Computed values

Compound	Space group	Case	Functional	Remark	Calculated energy band gap [eV]	lab value
Y9Al5S21	R3	-	HSE	-	3.37	-
orthorhombic PdGe	-	-	GGA-PBEsol	-	0.00	-
Ag2InGaTe4	I-4	-	HSE	-	1.10	AgGa0.5In0.5Te2 (alloy, I-42d): band gap 1.14 eV (film, optical absorption)
BaSrCoN2	C2/m	-	HSE	-	1.51	-
rhombohedral Bi2SnTe4	R-3m	-	vdW-DF-cx	without spin-orbit coupling	0.32	-
Be2TeSe	P-4m2	-	G0W0 with spin-orbit coupling	-	3.01	-
orthorhombic BaBe2Si2O7	Pmn21	-	HSE	-	7.64	-
X2-type Dy2SiO5	-	-	PBE0	4f levels left out	7.09	-
trigonal Bi4CdTe7	P-3m1	-	HSE06+D3	-	0.58	-
K2TlGdI6	R3	-	HSE	-	3.83	-
monoclinic Al2Si2O7	C2/c	-	evGW0	-	9.21	-
orthorhombic Hg3TeS2	Fdd2	-	HSE	without spin-orbit coupling	0.11	-
orthorhombic Ca2Si	-	start: HSE06	GW (G₀W₀@HSE06)	-	0.79	band gap 0.9 eV (298 K)
monoclinic SbAsTe3	C2/m	-	r2SCAN+rVV10	-	0.60	-
Ga2GeTe	I-42d	-	HSEsol	-	1.10	-
tetragonal AgAl3As2Te2	P-4m2	-	DD-r2SCANH with spin-orbit coupling	-	1.74	-